First-principles data

## PbZn4S3Se2 in C2/m
DFT-r2SCAN results
mean bond length between the Zn site and its 6 nearest neighbours: 2.653 Å

## hexagonal CoCuSn3 in P63mc
DFT-r2SCAN results
density of states within about 0.2 eV of the Fermi energy: 0.370 states/eV per atom

## trigonal Nb2WSi3C6 in P3m1
DFT-r2SCAN results
a-axis length: 3.185 Å
lattice parameter c: 16.39 Å
ρ_calc: 6.064 g cm⁻³
mean distance to the closest neighbouring atom: 1.953 Å
shortest Si–neighbor distance in the first coordination shell: 1.904 Å
distance from Si to its farthest first-shell neighbor: 1.931 Å

## monoclinic Hf2MnS4 in C2/m
DFT-PBEsol results
volume: 17.9 Å³/atom

## tetragonal Cs2VCl5Br in I4mm
DFT-HSE06 results
computed energy gap: 0.00 eV

## tetragonal Au2AgZn in P4/mmm
DFT-r2SCAN results
volume: 16.5 Å³/atom

## orthorhombic BaAg2ZnSb in Imm2
DFT-HSE06 results
ΔHf: -0.38 eV/atom

## CuAu3Ag2In4Sn2 in Pmm2
DFT-HSE06 results
computed energy gap: 0.00 eV

## trigonal PbBi2O6 in P-31m
DFT-PBEsol results
ΔHf: -0.98 eV/atom

## orthorhombic NaHg in Cmcm
DFT-PBEsol results
density of states within about 0.2 eV of the Fermi energy: 0.358 states/eV per atom

## hexagonal Ga2AlN2P in P63mc, -3% strain applied along the [1-100] axis
r²SCAN+rVV10 results
density of states within about 0.4 eV of the Fermi energy: 0.054 states/eV per atom
energy relative to the unstrained structure: 7.539 meV/atom
σ_uniaxial (tensile > 0): -5.738 GPa

## orthorhombic CaN6 in Fddd
DFT-r2SCAN results
CBM effective mass: 0.84 mₑ

## hexagonal TaCr2 in P63/mmc
DFT-PBEsol results
volume: 13.5 Å³/atom
measured: volume 14.11 Å³/atom (diffraction)

## chalcopyrite AgGaS2 in I-42d, +3.6% biaxial strain in the (100) plane
WC results
median optical transition energy E_med: 4.859 eV

## tetragonal SnGe3Pb6 in I-4m2, (001) in-plane biaxial strain of +1.5%
DFT-r2SCAN results
density of states within about 0.2 eV of the Fermi energy: 0.218 states/eV per atom
energy relative to the unstrained structure: 2.320 meV/atom
mean biaxial stress (tension positive): 0.657 GPa

## antifluorite dimagnesium carbide, +1% strain applied along the [111] axis
SCAN+rVV10 results
computed energy gap: 1.00 eV

## tetragonal Pb2Mg2SSe3 in P4mm, at 4.5 gigapascals
DFT-PBEsol results
volume: 22.5 Å³/atom

## tetragonal Ti2Ag3 in I4/mmm, at 5 gigapascals
rMS-RPBEl results
density of states within about 0.2 eV of the Fermi energy: 0.647 states/eV per atom
spin polarization ratio near the Fermi energy: 4.71 %
maximum site-projected spin moment: 0.775 Bohr magnetons

## Au5Sn4Bi in P3m1
DFT-r2SCAN results
ρ_calc: 11.29 g cm⁻³
mean distance to the closest neighbouring atom: 2.815 Å
a-axis length: 4.651 Å
lattice parameter c: 13.10 Å
Sn-site bond distance averaged over the first neighbor shell: 3.077 Å

## hexagonal CeAuGe in P63mc
DFT (LDA) results
computed energy gap: 0.00 eV

## tetragonal K2CdSiSe4 in I-42m
DFT-PBEsol results
ΔHf: -0.72 eV/atom

## AgCdF3 in Pm-3m
DFT (LDA) results
remark: doubtful
hole effective mass (harmonic mean over directions): 0.874 mₑ

## rhombohedral LiScZr2O6 in R3
TASK results
CBM effective mass: 2.60 mₑ

## orthorhombic BaBiCuS3 in Cmcm, lattice fixed to that of BaYCuS3
mBEEF results
computed energy gap: 2.03 eV